Computed values

Within rVV10, a sheet of rhombohedral TeSe2 (space group No. 166) (2 monolayers) is found to have an energy of cleavage of 0.45 J m-2.
Within optB88-vdW, monoclinic Ca3Mg2Ag (space group No. 12) is found to have an average DOS within approximately ±0.4 eV of the Fermi level of 0.742 states/eV per atom.
Within HSE06+D3(BJ), trigonal Y2H2BrI3 (space group No. 156) is found to have a calculated maximum bandgap in the neighbourhood of the Fermi energy of 3.823 eV and a calculated energy gap between occupied and unoccupied states of 3.823 eV.
Within HSE06, the (11-20) hexagonal CoCuSn2 surface (space group No. 187) (10.0-Å-thick slab) is found to have a calculated bandgap energy of 0.00 eV.
Within LDA, Nb substituting for Ta in TaSiC2 (space group P-4m2) (1 in 8) is found to have an average DOS within approximately ±0.4 eV of the Fermi level of 0.292 states/eV per atom.
the (0 1 0) monoclinic Au7Ag5 surface (space group No. 12) (8.6-Å-thick slab) was studied in r2SCAN (remark: doubtful), where its average DOS within approximately ±0.2 eV of the Fermi level equals 0.326 states/eV per atom.
A sheet of monoclinic MoVS4 (space group No. 8) (2 monolayers) was studied in r2SCAN, where its electron work function equals 6.17 eV.
Within HSE06, the (0 1 0) orthorhombic TaRuSi surface (space group No. 62) (7.7-Å-thick slab) is found to have an electron work function of 4.72 eV.
Hf2Zr2Pt3Au (space group I4mm) was studied in r2SCAN, where its average volume per atom equals 19.0 Å3/atom.
In experiments on MgGeN2 (Pna21), the band gap is 4.28 eV (film, optical transmittance). Within BLYP, substitutional In on the Ge site in orthorhombic MgGeN2 (space group No. 33) (1 out of 8) is found to have a calculated maximum bandgap in the neighbourhood of the Fermi energy of 2.557 eV and a calculated energy gap between occupied and unoccupied states of 0.000 eV.
Substitutional N on the O site (site 3 of 3) in tetragonal KLaTi2O6 (space group No. 123) (1 out of 24) was studied in PBEsol, where its total spin magnetic moment of the cell equals 1 μ_B and its highest spin moment of any atom equals 0.207 μ_B.
A (110) film of Ti2TaMo3 (approx. thickness 9 Å, Nb instead of the outermost Ti) was studied in HSE06, where its average DOS within approximately ±0.2 eV of the Fermi level equals 0.583 states/eV per atom.